Calculated properties

At the rev-vdW-DF2 level, Nb7Mo2Pd (R-3m) shows a formation enthalpy of -0.1 eV/atom. At the r2SCAN+rVV10 level, Hg2InSe3I (P1) shows a V/N of 31 Å^3/atom. According to r2SCAN+rVV10, RbAsSe2 (Pbcm) has a V/N of 31 Å^3/atom. Measurements on RbAsSe2 (C2/c) find a volume of 32.94 Å³/atom (diffraction). At the r²SCAN level, TiVH3 (Cmmm) shows a magnetic moment of 0.0 μB/atom. According to r²SCAN, La5LuGe2 (Amm2) has a formation enthalpy of -0.5 eV/atom. At the r2SCAN, averaged at 300 K level, SrCu2O2 (I4_1/amd) shows a ⟨m_h*⟩ of 1.85 m_0. According to r2SCAN+rVV10, KYS2 (R-3m) (remark: without LO-TO splitting) has a highest phonon wavenumber at q = 0 (without LO–TO splitting) of 277 cm^-1. At the r²SCAN level, LaAuSb (P-6m2) shows a density of 9.26 g/cm3, an energy above the lowest-energy combination of other phases of 60 meV/atom, an E_coh of 4.36 eV/atom and a density of states at the Fermi level of 0.20 per eV per atom. At the r²SCAN level, Mg3CuIn2 (P4/mmm) shows a density of 5.03 g/cm3, an energy above the lowest-energy combination of other phases of 35 meV/atom, an E_coh of 2.40 eV/atom and a density of states at the Fermi level of 0.34 per eV per atom. According to r²SCAN, Fe4AlB4 (Immm) has a formation enthalpy of -0.3 eV/atom. According to r²SCAN, Li3La3Sn2S8 (R3m) has a magnetic moment of 0.0 μB/atom. At the r²SCAN level, ZnAlSbTe (Cm) shows a density of 4.88 g/cm3, an energy above the lowest-energy combination of other phases of 26 meV/atom and an E_coh of 2.86 eV/atom. At the GGA-PBEsol level, LiCuSn (F-43m) (wavelength: 633, thickness: 10) shows a color coordinate b* of 20, a CIELAB chroma of 21, a flat-surface absorptance averaged over the solar spectrum of 17 %, a T_vis (daylight, 10 nm thick film) of 60 %, a hyperbolic bandwidth of 0.00 eV and a polarization-dependent reflectance difference (633 nm) of 0 points. According to r²SCAN, Na4CuAu (I422) has a formation enthalpy of -0.1 eV/atom. According to anisotropic Eliashberg theory in PBEsol, Nb2Be3 (Fdd2) has a superconducting critical temperature T_c (anisotropic Migdal–Eliashberg) of 2.4 K. At the GGA-PBE level, Ca2Pd (Fm-3m) shows a formation enthalpy of -0.5 eV/atom. At the B3LYP level, copper(I) chloride (CuCl) (F-43m) shows a formation enthalpy of -0.7 eV/atom. Measurements on it find a formation enthalpy of -134.7 kJ/mol, or -0.698 eV/atom (zincblende, 298 K). At the r²SCAN level, MgAu2O4 (C2/c) shows a bulk modulus B of 112 GPa. At the r2SCAN, for the best-conducting or the mean polarisation level, BaPaNi2P2 (P-3m1) (wavelength: 633, thickness: 10) shows a lowest plasmon energy (best-conducting or mean polarization) of 13.21 eV. At the GGA-PBEsol level, BaZnIn3 (I4mm) shows a superconducting coherence length in the clean limit of 3939 nm, a λ_ep⟨(ħω)²⟩ of 53 meV², a clean-limit London penetration depth of 45 nm and an Allen–Dynes logarithmic average frequency of 9.3 meV. According to DFT-LDA, V3Tc2 (P4/mmm) has an attenuation length at a wavelength of 30.4 nm from time-dependent DFT of 13.9 nm, an attenuation length at a wavelength of 58.4 nm from time-dependent DFT of 5.8 nm, a R(30.4 nm) from TDDFT of 1.03 % and a R(58.4 nm) from TDDFT of 28.3 %. At the a learned potential, harmonic, on a structure that the potential relaxed and DFT didn't level, Pd3Hg2 (I4/mmm) shows a lowest Γ-point optical phonon frequency from a machine-learned potential (negative if imaginary) of 78 cm^-1, a highest Γ-point phonon frequency without LO-TO splitting (machine-learning potential) of 186 cm^-1, a lowest cell-doubling zone-boundary phonon frequency (MLIP, imaginary modes shown as negative) of 36 cm^-1, a largest imaginary phonon frequency from a machine-learning potential (given as negative, 0 if none) of 0 cm^-1, a maximum phonon frequency (machine-learning potential) of 192 cm^-1 and an average vibrational frequency calculated with a machine-learned force field of 118 cm^-1. According to r2SCAN+U, NiFe2TiO6 (R3) has a maximum on-site magnetic moment of 3.95 μ_B, a saturation magnetisation μ_0M_s of 0.23 T and an energy of the lowest non-ferromagnetic order relative to the ferromagnetic state of -124 meV per magnetic atom. According to r²SCAN, NiCr2Se2S2 (C2/m) has a CBM effective mass of 1.69 m_0.